r2SCAN+rVV10 gives Cu2InCoSe4 (space group I-42m) a volume of 22 Å³/atom. r²SCAN predicts that ordered Sn₀.₁₂₅Si₀.₈₇₅ (space group P4̄3m) has a volume of 22 Å³/atom. PET-OMat-S (machine-learned potential) predicts that Al₃In₂P₂Sb₃ (space group R3m) has a volume of 29 Å³/atom. PBE0 predicts that ZrK₂Cl₂I₄ (space group C2/m) has a volume of 39 Å³/atom. r2SCAN+SOC predicts that Ga₃IrCa (space group I4mm) has a volume of 19 Å³/atom. r²SCAN predicts that AgNaF₆ (space group R3̄) (+1% strain applied along the [11̄00] axis) (remark: doubtful: two programs disagree under PBEsol) has a volume of 14 Å³/atom. HSE12s gives NbCu₂As₂ (space group P3̄m1) a volume of 16 Å³/atom. HISS predicts that Nb₂Ca₂O₇ (space group Cmc2₁) has a volume of 13 Å³/atom. In the lab, Nb2Ca2O7 (Pna21) shows a volume of 12.73 Å³/atom (293 K, diffraction). WC predicts that ordered InAs₀.₈Sb₀.₂ (space group I4̄m2) (+2.4% strain applied along the [001] axis) has a volume of 30 Å³/atom. r2SCAN+rVV10 gives Cu₄YMg (space group F4̄3m) a volume of 15 Å³/atom. r²SCAN gives WNbSiC₃ (space group P3m1) a volume of 12 Å³/atom. LDA predicts that MoP₂ (space group Cmc2₁) (under biaxial strain of -1% in the (100) plane) has a volume of 14 Å³/atom. MS-B86bl gives CuIr (space group I4₁/amd) a volume of 13 Å³/atom. HSE06 predicts that TaIr5 (space group Cmmm) (+0.75% biaxial strain in the (001) plane) has a volume of 15 Å³/atom. MACE-MPA-0+D3(BJ) (machine-learned potential) predicts that GeSe2O6 (space group P21/c) (remark: doubtful: it relaxed to a cell whose proportions differ from the given one's by over 8%) has a volume of 14 Å³/atom. PBEsol gives SiGe₄C (space group P3m1) (+2.25% strain applied along the [11̄00] axis) a volume of 19 Å³/atom. r2SCAN+rVV10 predicts that TiNbN (space group P31m) has a volume of 13 Å³/atom. r2SCAN+D4 predicts that HgCdZn₂S₃Se (space group Pm) has a volume of 23 Å³/atom. HSE06 predicts that ZnV₄C₂S (space group P6̄m2) has a volume of 11 Å³/atom. r2SCAN+D4 predicts that GaSrB₂O₆ (space group R3̄) (under biaxial strain of +1% in the (0001) plane) has a volume of 11 Å³/atom. PET-OMAD-S (machine-learned potential) predicts that YLiSe₂ (space group R3̄m) has a volume of 22 Å³/atom. OFR2 predicts that Hf2NiAl3 (space group R-3m) has a volume of 16 Å³/atom. PBEsol gives GaAs (space group P42/mnm) a volume of 24 Å³/atom. When GaAs (F-43m) is measured, the volume is 22.59 Å³/atom (diffraction). SCAN+rVV10 gives LaAcK₂Se₄ (space group P2/m) a volume of 33 Å³/atom. PET-OMAD-S (machine-learned potential) predicts that InRuSc₂ (space group P4/mmm) (at 1.5 GPa) has a volume of 18 Å³/atom. When InRuSc2 (P4/mmm) at ambient pressure is measured, the volume is 19.23 Å³/atom (293 K, diffraction). HSE06 predicts that VNi6Bi (space group P4/mmm) (-1% biaxial strain in the (001) plane) has a volume of 12 Å³/atom. SOGGA11 gives W2RuNi (space group Pmm2) a volume of 14 Å³/atom. HSE06 predicts that InBSb₂ (space group P4̄m2) (+1% strain applied along the [100] axis) has a volume of 26 Å³/atom. r²SCAN gives InZn₃LaCa (space group P3m1) a volume of 24 Å³/atom. MACE-MPA-0 (machine-learned potential) gives TiZrBa₂O₆ (space group Fm3̄m) (+1.5% strain applied along the [111] axis) a volume of 14 Å³/atom. PBEsol predicts that TiNa₂TeO₆ (space group R3) has a volume of 12 Å³/atom. PBEsol gives Pt₂PdTe₆ (space group R3̄) a volume of 24 Å³/atom.